Formula  Space group  Case  Functional  Result  experiment
BaSr2Ti3O9  P4/mmm  -  GGA-PBEsol  calculated band gap 1.79 eV  -
rhombohedral CaTiO$_3$  R3m, No. 160  -  LDA (VWN)  calculated band gap 2.26 eV  CaTiO3 (perovskite, Pnma): band gap 3.5 eV (approximate)
cubic perovskite PbSnO$_3$  -  using the CaSnO$_3$ cell parameters  HSE06@PBE  calculated minimum direct energy gap 4.148 eV  unstrained PbSnO3 (Fd-3m): band gap 2.8 eV (powder, UV-vis diffuse reflectance)
Au3Cd3AlAs  Pmm2  on the lattice of Pt3Cd3AlAs  r2SCAN+rVV10  calculated band gap 0.00 eV  -